DFT-PBEsol predicts that a rhodium dopant on a cobalt site (Rh_Co) (6-fold site) in hexagonal Co₂Al₅ (P6₃/mmc, no. 194) (sublattice concentration 1/8) (remark: doubtful: the average over energy may be far from the value at the Fermi level itself, and can even change the other way) has an average DOS within approximately ±0.4 eV of the Fermi level of 0.272 states/eV per atom.

DFT-HSE06 predicts that orthorhombic CuSiO₃ (Pmma, no. 51) (remark: not the ground state; doubtful) has a calculated maximum gap around the Fermi energy of 3.732 eV. As measured, CuSiO3 (dehydrated dioptase, R-3) has a band gap of 3.52 eV (powder, 300 K, UV-VIS reflectance).

DFT-r2SCAN gives cubic V₁₄PdIr (Pm3̄m, no. 221) (remark: doubtful: the average over energy may be far from the value at the Fermi level itself, and can even change the other way) an average DOS within approximately ±0.4 eV of the Fermi level of 1.152 states/eV per atom.

r²SCAN+D4 gives a gold dopant on a cadmium site (Au_Cd) in tetragonal CdZnSi₂P₄ (I4̄, no. 82) (sublattice concentration 1/5) (remark: doubtful: the moment doesn't fit the electron count, so bands are partly filled on this k-mesh) a net magnetic moment of the simulation cell (spin only) of 0.885 μ_B and a maximum local spin moment of 0.139 μ_B.

r²SCAN+D3(BJ)-ATM gives a neutral S vacancy (site 3 of 4) in ZrTi2VS8 (P-1) (36-atom cell, from the pure elements) (remark: doubtful: it includes the strain energy of another functional's geometry) a formation energy E_f of 1.7 eV.

PBEsol+DMFT gives monoclinic Mn₄FeNi₅ (P2/m, no. 10) a maximum dynamically screened moment of a d shell in the paramagnetic state of 2.251 μ_B and a maximum instantaneous local moment of a d shell of 2.590 μ_B.

AM05 predicts that tetragonal MgAgSb (I4̄c2, no. 120) (remark: doubtful: it includes the strain energy of another functional's geometry) has a ΔHf of -0.2 eV per atom.

r²SCAN+D3(BJ) gives a two-dimensional structure of triclinic HgTeCl (P1̄, no. 2) (1 layer thick) an avg. NN distance rNN of 2.613 Å, a thickness between the outermost atoms of 3.334 Å, an a-axis length of 4.582 Å and a b-axis length of 7.126 Å.

DFT-r2SCAN gives a silicon dopant on a gallium site (Si_Ga) (site 6 of 7) in monoclinic InGa₇PSb₇ (Cm, no. 8) (sublattice concentration 1/14) an a-axis length of 28.15 Å, a b-axis length of 4.347 Å, a unit-cell parameter c of 7.504 Å, a mean dopant-site bond length (CN = 4) of 2.635 Å and a lattice volume change on a per-atom basis of 0.712 %.

DFT-PBEsol gives the (010) surface of CaBiO2Cl (P21/m) (4.1 Å film) an ionization energy of 6.2 eV.

PBEsol+DMFT gives LaY2Fe8Ni (R3m) a maximum dynamically screened moment of a d shell in the paramagnetic state of 1.941 μ_B, a maximum instantaneous local moment of a d shell of 2.428 μ_B and a mass enhancement m*/m of 3.622.

DFT (LDA) predicts that a sheet of CrCl3 has a net magnetization of 0.8 μB/atom.

DFT-r2SCAN predicts that a ruthenium dopant on a silicon site (Ru_Si) (site 1 of 3) in beta′-Mg₉Si₅ (sublattice concentration 1/10) has an average DOS within approximately ±0.4 eV of the Fermi level of 0.297 states/eV per atom.

B3LYP predicts that a neutral indium vacancy (V_In) (site 3 of 6) in monoclinic In₆AlAs₂Sb₅ (Cm, no. 8) (calculated in a cell of 42 atoms) (remark: doubtful: the moment doesn't fit the electron count, so bands are partly filled on this k-mesh) has a calculated occupied-unoccupied gap of 0.000 eV, a net magnetic moment of the simulation cell (spin only) of 1.5 μ_B and a maximum local spin moment of 0.117 μ_B.

r²SCAN+rVV10 predicts that tetragonal Y₅Ir₄Ni (P4/mmm, no. 123) has a ΔHf of -0.8 eV per atom.

DFT-HSE06 gives the (001) face of orthorhombic Pu (Fddd, no. 70) (10.5 Å thick layer) (remark: doubtful: it includes the strain energy of another functional's geometry) a surface formation energy of 2.3 J m-2.

optB88-vdW predicts that a gold dopant on a ruthenium site (Au_Ru) (next to 6 Ru and 8 Zr) in tetragonal Zr₂Ru₃In (P4/mmm, no. 123) (sublattice concentration 1/12) (remark: doubtful: it includes the strain energy of another functional's geometry) has a ΔE_sub of 0.3 eV.

DFT-PBEsol predicts that the (001) face of monoclinic RbPO₃ (P2₁/c, no. 14) (12.0 Å thick layer) has an ionization energy of 6.3 eV.

DFT-HSE06 predicts that a neutral W vacancy in W2Mo2Ir3Pt (Pmm2) (32-atom cell, from the pure elements) (remark: doubtful: it includes the strain energy of another functional's geometry) has a formation energy E_f of 3.9 eV.

DFT-HSE06 predicts that the (100) face of tetragonal Hf₂CrSi₂ (P4/mbm, no. 127) (6.4 Å thick layer) has a net magnetization of 0.7 μB/atom.

AM05 gives monoclinic CsRbH₂BrCl₃ (C2, no. 5) (remark: doubtful: it includes the strain energy of another functional's geometry) an energy relative to the composition-weighted average of CsRbH₂Cl₄ and CsRbH₂Br₄ in their I422 forms of 2.153 meV atom⁻¹.

DSH predicts that Ba substituting for Cs in Cs2NiP2S6 (P21/c) (1 in 8) has a calculated occupied-unoccupied gap of 2.487 eV, a net magnetic moment of the simulation cell (spin only) of 7 μ_B and a maximum local spin moment of 1.814 μ_B.

PET-OMAD-S (machine-learned potential) gives tetragonal Ru₂PtGa₃ (P4/mmm, no. 123) an average volume per atom of 14 Å3/atom.

r²SCAN+D3(BJ) predicts that a neutral zirconium-on-platinum antisite (Zr_Pt) (next to 3 Se and 3 Te) in trigonal ZrPt₂Se₄Te₂ (P3m1, no. 156) (calculated in a cell of 36 atoms) has an avg. 1NN radial relaxation around the defect (+ outward, − inward) of 0.167 Å and a largest displacement of a host atom of 0.199 Å.

r²SCAN+D3(BJ) gives the (010) surface of Y6Bi5Te (C2/m) (19.8 Å film) a surface formation energy of 1.2 J m-2.

mBEEF predicts that a (010)-oriented film of CrPt₅ (ca. 12 Å thick, outermost platinum exchanged for gold) has a net magnetization of 0.6 μB/atom.

rev-vdW-DF2 predicts that Ge substituting for Ta (site 2 of 2) in 6R-TaS2 (R3m) (1 in 8) has an average DOS within approximately ±0.4 eV of the Fermi level of 0.425 states/eV per atom.

DFT-PBEsol gives cubic Cs₂ThBr₆ (Fm3̄m, no. 225) a ΔHf of -2.0 eV per atom.

DFT-HSE06 gives a molybdenum dopant on a silver site (Mo_Ag) in tetragonal AgGaTe₂ (I4̄2d, no. 122) (sublattice concentration 1/8) a calculated maximum gap around the Fermi energy of 0.748 eV and a calculated occupied-unoccupied gap of 0.000 eV. Measurements on undoped AgGaTe2 (chalcopyrite, I-42d) find a band gap of 1.35 eV.

DFT-r2SCAN predicts that Sc4Au2AgGa (R-3m) has an average DOS within approximately ±0.2 eV of the Fermi level of 0.641 states/eV per atom.

rVV10 predicts that ZrF4 (Ccce) (remark: doubtful) has a hole eff. mass (directional harmonic avg.) of 2.949 m_e.

DFT-HSE06 predicts that a neutral calcium vacancy (V_Ca) in hexagonal CaHf₃N₄ (P6₃/mmc, no. 194) (48-atom host supercell, chemical potentials taken from the elemental phases) (remark: doubtful: it includes the strain energy of another functional's geometry) has a formation energy E_f of 1.6 eV.